DFT results

formula  symmetry  system  functional  result  measured
NiGeO3  P21/c  -  r2SCAN+U  V/N 11.1 Å3/atom  -
hexagonal Ba3GaN3  P6_3/m  temperature: 900, bands: hse06, carriers: electrons, doping: 19  AMSET without the carriers' screening of phonons (r2SCAN's bands fitted to HSE06's, with spin-orbit coupling)  n-type carrier mobility at 900 K computed with AMSET 16 cm²/Vs; second-best-axis μn at 900 K computed with AMSET 20 cm²/Vs; polar optical phonon (POP) fraction of intrinsic electron scattering at 900 K 99 %; 1/τ_POP (electrons, pure crystal, 900 K) 311.1 per ps; AMSET carrier mobility at an n-type doping level of 10¹⁹ cm⁻³ and T = 900 K 15 cm²/Vs; electrical conductivity at an electron concentration of 10¹⁹ cm⁻³ and 900 K (AMSET) 24 S/cm  -
RbCd7Tl3In3Sb13  R3m  -  HSE06 hybrid DFT  calculated Eg (direct) 0.76 eV  -
rock-salt lutetium nitride  -  -  r2SCAN meta-GGA  frequency of the lowest-lying optic mode at the zone centre 214 cm^-1; highest Γ-point phonon frequency without LO–TO splitting 214 cm^-1  LuN (Fm-3m): highest zone-centre phonon = 273 cm⁻¹ (film, far-infrared FTIR)
orthorhombic calcium metavanadate  Pbcn  -  r2SCAN+U  magnetic moment per atom 0.00 Bohr magnetons per atom  -
Cs3AsS3  P213  -  r2SCAN+rVV10  crystallographic density Dx 3.65 g/cm^3; decomposition energy ΔEd (compound minus competing phases) 14 meV/atom; energy of cohesion 3.23 eV atom⁻¹  -
PS2  P-3m1  -  optB86b-vdW  enthalpy of formation -0.07 eV atom⁻¹  -
cubic tetraarsenic trisulfide  P2_13  -  HSE06 hybrid DFT  calculated E_gap 3.21 eV  -
hexagonal Tb2Ni6Al9Sn  P6/mmm  -  r2SCAN meta-GGA  enthalpy of formation -0.63 eV atom⁻¹  -
rhombohedral CaGe2S2  R-3m  -  G0W0 from HSE06 with spin-orbit coupling  signed inversion gap at the G0W0 level (negative when bands are inverted) 0.48 eV; G0W0 class margin 0.48 eV  -
tetragonal SrRh2Bi2(102) surface  P4/nmm  -  r2SCAN meta-GGA  E_vac − EF 3.52 eV  -
PtSbSe  P213  (110) surface  DFT-LDA  E_surf 0.84 J m-2  -